Calculated properties

Within r2SCAN+rVV10, LiRaAs in P63/mmc is found to have a hydrostatic bulk modulus of 37.0 GPa.
Within DFT (r2SCAN), orthorhombic Sr₂ScAlO₅ in #46 is found to have a hydrostatic bulk modulus of 120 GPa.
Within r2SCAN+rVV10, rucklidgeite (PbBi₂Te₄) is found to have a hydrostatic bulk modulus of 32.0 GPa. Measurements on it find a bulk modulus of 41.5 GPa (powder, synchrotron X-ray diffraction in a diamond anvil cell).
Within DFT (r2SCAN), trigonal AgCuSnF₆ in #163 is found to have a hydrostatic bulk modulus of 34.7 GPa.
hexagonal La₂Si₃O₉ in #176 was studied in DFT (r2SCAN), where its hydrostatic bulk modulus equals 59.8 GPa.
monoclinic LaMoO₅ in #14 was studied in DFT (r2SCAN), where its hydrostatic bulk modulus equals 40.1 GPa.
Within DFT (r2SCAN), tetragonal Sr₃Sc₂O₅Se in #123 is found to have a hydrostatic bulk modulus of 85.9 GPa.
Within DFT (r2SCAN), monoclinic BiTa₃O₉ in #11 is found to have a hydrostatic bulk modulus of 117 GPa.
Within DFT (r2SCAN), Ca10(PO4)6Te in P-3 is found to have a hydrostatic bulk modulus of 86.1 GPa.
Within DFT (r2SCAN), hexagonal Ca₅V₃O₁₂(O₂) in #176 is found to have a hydrostatic bulk modulus of 61.1 GPa.
La3PdZn3 in Imm2 was studied in DFT (r2SCAN), where its hydrostatic bulk modulus equals 45.4 GPa.
ScVP in Pnma was studied in DFT (r2SCAN), where its hydrostatic bulk modulus equals 136 GPa.
monoclinic SrSnS₂ in #8 was studied in r2SCAN+rVV10, where its hydrostatic bulk modulus equals 33.0 GPa.
Ca16Si17N34 in F-43m was studied in DFT (r2SCAN), where its hydrostatic bulk modulus equals 133 GPa.
Within DFT (r2SCAN), Ce3CoAlS7 in P63 is found to have a hydrostatic bulk modulus of 54.1 GPa.
Within DFT (r2SCAN), monoclinic Ag₂Al₂GeS₆ in #12 is found to have a hydrostatic bulk modulus of 12.5 GPa.
Within DFT (r2SCAN), tetragonal ScMg₄Zn₅ in #123 is found to have a hydrostatic bulk modulus of 61.0 GPa.
Within r2SCAN+rVV10, monoclinic Ba₈PdN₂ in #12 is found to have a hydrostatic bulk modulus of 7.2 GPa.
Within DFT (r2SCAN), Pd2O3 in Cmmm is found to have a hydrostatic bulk modulus of 194 GPa.
Within DFT (r2SCAN), c-Hf₃N₄ is found to have a hydrostatic bulk modulus of 216 GPa. Experiment gives it a bulk modulus of 227 GPa (powder, compression measurements).
Within DFT (r2SCAN), tetragonal TmZrSb in #139 is found to have a hydrostatic bulk modulus of 84.0 GPa.
triclinic CuNiSe₂ in #2 was studied in DFT (r2SCAN), where its hydrostatic bulk modulus equals 58.2 GPa.
tetragonal Cu₆TiNbSe₈ in #111 was studied in DFT (r2SCAN), where its hydrostatic bulk modulus equals 33.4 GPa.
tetragonal Sc₄ZrAg₃ in #123 was studied in DFT (r2SCAN), where its hydrostatic bulk modulus equals 77.3 GPa.